Within LDA, Ga$_2$Co$_2$Ir$_2$FeHf [P$\bar{4}$m2, tetragonal] is found to have a volume of 13 Å³ per atom.

Within SevenNet-0 (machine-learned potential), Fe3Si [Fm-3m] (-3% uniaxial strain along [111]) is found to have a volume of 11 Å³ per atom. Experimentally, unstrained Fe3Si (Fm-3m) has a volume of 11.24 Å³/atom (diffraction).

Within r2SCAN, CdCu$_2$SiSe$_4$ [Pmn2$_1$, orthorhombic] is found to have an onset of strong absorption (10 per μm) of 2.413 eV, a reflectance at 589 nm of 27.86 %, a refractive index at 589 nm of 3.211, a refractive index at 193 nm of 2.216 and an extinction coefficient at 193 nm of 1.825.

Pb$_4$CdZnSr$_4$O$_2$S$_{12}$ [P$\bar{4}$, tetragonal] was studied in PBEsol (remark: doubtful), where its hole mass (harmonic mean over directions) equals 0.349 m_e.

NiCo$_5$Ir [Cmmm, orthorhombic] (under biaxial strain of +1% in the (100) plane) was studied in PBEsol, where its longest distance from Co to its first shell of neighbours equals 2.558 Å and its strain normal to the (100) plane equals -1.123 %.

ZnCd$_2$S$_2$Se [P3m1, trigonal] (under 4.5 GPa) was studied in PBEsol, where its change in volume equals -6.174 %.

AgSeO2F [P21/m] was studied in PBEsol, where its formation energy equals -0.8 eV per atom.

Within rSCAN, ScBiRu2O6 [C2/m] (remark: doubtful: it includes the strain energy of another functional's geometry) is found to have a formation energy of -1.4 eV per atom.

Within HSE06, HgCd$_5$S$_3$TeSe$_2$ [Cm, monoclinic] (under biaxial strain of -2.4% in the (001) plane) is found to have a calculated band gap of 1.0 eV.

FeV$_2$ [P$\bar{3}$m1, trigonal] was studied in PET-OMat-S (machine-learned potential), where its shear modulus (Hill average) equals 85.59 GPa, its Young's modulus (Hill average) equals 224.3 GPa, its elastic constant C11 equals 302.6 GPa, its elastic constant C12 equals 133.9 GPa, its elastic constant C13 equals 153.5 GPa and its elastic constant C33 equals 289.7 GPa.

Within PET-MAD-S 1.6 (machine-learned potential), InAg$_5$F$_8$ [C2/m, monoclinic] (remark: doubtful: it relaxed to a cell whose proportions differ from the given one's by over 8%) is found to have a volume of 16 Å³ per atom.

Al$_6$Si$_5$ [R$\bar{3}$c, rhombohedral] (under 15 GPa) was studied in PBEsol (remark: doubtful: the gap is so narrow that the bands may be inverted), where its hole mass (harmonic mean over directions) equals 0.333 m_e.

PO2 [I41/amd] was studied in PBEsol, where its density of states within about 0.2 eV of the Fermi level equals 0.317 states/eV per atom.

Al$_2$Ga$_2$P$_3$Sb [Cm, monoclinic] was studied in GAM, where its hole mass (harmonic mean over directions) equals 0.247 m_e.

Within PBEsol, AlCuAg [Imma, orthorhombic] (same cell size and shape as PtCuAl) is found to have a density of states within about 0.2 eV of the Fermi level of 0.213 states/eV per atom.

Within r2SCAN, Hf$_3$GeN [Cmcm, orthorhombic] (under biaxial strain of +1.6% in the (100) plane) is found to have a volume of 16 Å³ per atom.